Calculations on Ni2MnS3 (space group P63/mmc) with r2SCAN yield an energy of formation of -0.67 eV/atom.

Calculations on TmHF₂ (space group Pnma) with r2SCAN yield an energy of formation of -3.20 eV/atom.

Calculations on KV3O6(SeO3)2 (space group Cm) with r2SCAN yield an energy of formation of -1.88 eV/atom.

With r²SCAN+rVV10, we obtain for Na₃Te₂I (space group P6₃/mmc) an energy of formation of -1.02 eV/atom.

Calculations on Ag3BiNiO6 (space group C2) with r²SCAN+U yield an energy of formation of -0.59 eV/atom.

With r²SCAN+U, we obtain for Cu8Co7AlO16 (space group R-3m) an energy of formation of -1.23 eV/atom.

With r2SCAN, we obtain for CaHf(BO₃)₂ (space group R3̄) an energy of formation of -3.20 eV/atom.

Calculations on vysotskite (palladium sulfide) (space group P4₂/m) with r²SCAN+rVV10 yield an energy of formation of -0.47 eV/atom. Experiment gives it a formation enthalpy of -77 kJ/mol (tetragonal).

Calculations on NaSr₂SbO (space group P4/mmm) with r²SCAN+rVV10 yield an energy of formation of -1.83 eV/atom.

With r2SCAN, we obtain for RbLuF4 (space group P21/c) an energy of formation of -3.94 eV/atom.

Calculations on La₃Ni₂S₇ (lanthanum nickel sulfide) (space group I4/mmm) with r2SCAN yield an energy of formation of -1.65 eV/atom.

With r2SCAN, we obtain for intermetallic YZnSn (space group P6₃/mmc) an energy of formation of -0.69 eV/atom.

Calculations on tetrarooseveltite (bismuth arsenate) with r²SCAN+rVV10 yield an energy of formation of -1.49 eV/atom. Experiment gives BiAsO4 (phase not stated) a formation enthalpy of -795.21 kJ/mol (298.15 K).

With r²SCAN+rVV10, we obtain for Al₅Sb₃Te₃ (space group Pmm2) an energy of formation of -0.36 eV/atom.

With r2SCAN, we obtain for intermetallic CaIrAl (space group Pnma) an energy of formation of -0.73 eV/atom.

With r²SCAN+rVV10, we obtain for Sn₃SeS₂ (space group Pnma) an energy of formation of -0.50 eV/atom.

With r2SCAN, we obtain for Si2P2S (space group Imm2) an energy of formation of -0.33 eV/atom.

Calculations on intermetallic Zr₃In (space group Pm3̄m) with r²SCAN+rVV10 yield an energy of formation of -0.31 eV/atom.

Calculations on LiCuSb (lithium copper antimonide) (space group F4̄3m) with PBEsol yield an energy of formation of -0.31 eV/atom.

Calculations on intermetallic CuAl₄ (space group I4/mmm) with r2SCAN yield an energy of formation of -0.07 eV/atom.

Calculations on TaRu2H (space group Immm) with rev-vdW-DF2 yield an energy of formation of -0.02 eV/atom.

With r²SCAN+U, we obtain for BeWO₄ (beryllium tungstate) (space group I4₁/amd) an energy of formation of -2.39 eV/atom.

Calculations on δ-titanium hydride (space group Fm3̄m) with r2SCAN yield an energy of formation of -0.54 eV/atom. When it is measured, the formation enthalpy is -144 kJ/mol (cubic, 298 K).

With PBEsol, we obtain for Ti3CdN (space group Pm-3m) an energy of formation of -0.92 eV/atom.

Calculations on Hf(CN₂)₂ (hafnium carbodiimide) (space group Pn3̄m) with r2SCAN yield an energy of formation of -0.46 eV/atom.

With r2SCAN, we obtain for intermetallic Pt₂Al (space group Fm3̄m) an energy of formation of -0.87 eV/atom. As measured, Pt2Al (Pmma) has a formation enthalpy of -264 kJ/mol (quoted from the de Boer 1988 and Pretorius 1991 compilations).

Calculations on K₃C₄S (space group P3m1) with r²SCAN+rVV10 yield an energy of formation of -0.46 eV/atom.

Calculations on Ba₂Ta₅Nb₁₀O₃₂ (barium tantalum niobium oxide) (space group P1̄) with r2SCAN yield an energy of formation of -2.96 eV/atom.

With r²SCAN+rVV10, we obtain for BaTaO₃ (barium tantalum oxide) (space group Pm3̄m) an energy of formation of -3.22 eV/atom.

With r2SCAN, we obtain for Al₂Sn₃F₁₂ (aluminum tin fluoride) (space group C2/m) an energy of formation of -3.04 eV/atom.

Calculations on Li2GeAs2 (space group Fdd2) with r²SCAN+rVV10 yield an energy of formation of -0.47 eV/atom.

Calculations on TaRu₃B (tantalum ruthenium boride) (space group Pm3̄m) with r2SCAN yield an energy of formation of -0.34 eV/atom.